Simulation summary

Calculations on trigonal NaCaYF$_{6}$ (sodium calcium yttrium fluoride) (P3) with PET-MAD-S 1.6 (machine-learned potential) yield a Hill shear modulus of 48.95 GPa, an isotropic Young's modulus in the Voigt–Reuss–Hill (VRH) scheme of 123.9 GPa, an elastic stiffness coefficient c$_{11}$ of 145.6 GPa, an elastic stiffness coefficient c$_{12}$ of 52.80 GPa, an elastic stiffness coefficient c$_{13}$ of 59.55 GPa and an elastic stiffness coefficient c$_{33}$ of 158.8 GPa. Calculations on cubic NbO (niobium oxide) (Pm-3m) with PET-MAD-S 1.6 (machine-learned potential) yield a volume per atom of 12.6 A^3/atom. Measurements on NbO (Pm-3m) find a volume of 12.44 Å³/atom (diffraction). Calculations on tetragonal TiRh$_{4}$Al$_{5}$ intermetallic (P4/mmm) (under biaxial strain of -2.25% in the (001) plane) with r²SCAN yield an a-axis lattice constant of 2.888 Å, a c lattice constant of 16.27 Å, a ρ$_{calc}$ of 7.269 g/cm³, a mean distance to the closest neighbouring atom of 2.581 Å, a shortest Al–neighbor distance in the first coordination shell of 2.544 Å and a d$_{max}$ from Al to its first coordination shell of 3.086 Å. With optB86b-vdW, we obtain for Ge2STe (R3m) (+0.75% biaxial strain in the (0001) plane) a computed direct band gap of 0.546 eV. With GGA-PBEsol, we obtain for tetragonal RbLiSe (rubidium lithium selenide) (P4/nmm) (+1.2% strain applied along the [100] axis) a volume per atom of 25.9 A^3/atom. With GGA-PBEsol, we obtain for rhombohedral Ba2 O6 Sb1 Ta1 (R-3) (at 6 GPa) (remark: doubtful) a hole conductivity effective mass (directional harmonic mean) of 0.331 m_e. Calculations on MnB4 (Pnnm) (+1.5% uniaxial strain along [100]) with r²SCAN yield a magnetic moment per atom of 0.13 μB per atom. Calculations on monoclinic Se3 Te2 (Cc) (+3.6% biaxial (001) strain at constant perpendicular cell length) with r2SCAN+D3(BJ) yield a computed E$_{g}$ of 1.01 eV. As measured, Te0.4Se0.6 (alloy, P3121) has a band gap of 1.25 eV (film, transmittance and reflectance). With r²SCAN, we obtain for trigonal AuCuBr$_{6}$ (gold copper bromide) (P-3) a ρ$_{calc}$ of 5.674 g/cm³, a mean distance to the closest neighbouring atom of 2.544 Å, an a-axis lattice constant of 6.603 Å and a c lattice constant of 17.21 Å. Calculations on Sc2PdAg (Fm-3m) with HSEsol yield a mean density of states in a window of roughly ±0.2 eV centred on E$_{F}$ of 0.525 states/eV per atom and a Fermi-surface average of v$_{F}$ of 7.365 10⁵ m/s. Calculations on orthorhombic CdSnO$_{2}$ (cadmium tin oxide) (Pmm2) (at 8 GPa) with HSE06+D3 yield an a-axis lattice constant of 3.706 Å, a lattice parameter b of 11.05 Å, a c lattice constant of 4.400 Å, a ρ$_{calc}$ of 7.276 g/cm³ and a mean distance to the closest neighbouring atom of 2.124 Å. With SevenNet-0 (machine-learned potential), we obtain for Tl3SeO4F (I4/mcm) a volume per atom of 19.7 A^3/atom. With r²SCAN, we obtain for tetragonal Sr$_{2}$ZrPt$_{3}$Sb$_{4}$ (strontium zirconium platinum antimonide) (P-4m2) (+2.4% biaxial (001) strain at constant perpendicular cell length) a computed E$_{g}$ of 0.00 eV. With r²SCAN, we obtain for orthorhombic Y$_{2}$S$_{3}$ (yttrium sulfide) (Fddd) (under biaxial strain of -1% in the (001) plane) an a-axis lattice constant of 7.875 Å, a lattice parameter b of 10.99 Å, a c lattice constant of 23.73 Å, a ρ$_{calc}$ of 3.546 g/cm³, a mean distance to the closest neighbouring atom of 2.716 Å and a shortest Y–neighbor distance in the first coordination shell of 2.703 Å. In experiments on unstrained Y2S3 (monoclinic, P21/m), the density is 3.87 g/cm³ (theoretical density). With GGA-PBEsol, we obtain for orthorhombic TiGe (titanium germanide) (Cmmm) (keeping the TiSi lattice) a lowest zone-centre optic mode frequency (negative when imaginary) of 123.7 cm^-1. Calculations on tetragonal Au2 Ba4 C1 N1 Rh2 (I4/mmm) with GGA-PBEsol yield an elastic stiffness coefficient c$_{33}$ of 255.9 GPa, an elastic stiffness coefficient c$_{44}$ of 14.58 GPa, a Poisson's ratio from the Hill-averaged bulk and shear moduli of 0.311, a longitudinal sound speed in the polycrystalline material of 3.571 km s⁻¹, a transverse wave speed c$_{T}$ in a polycrystalline solid of 1.869 km s⁻¹ and a Debye temperature from elastic constants of 214.5 K.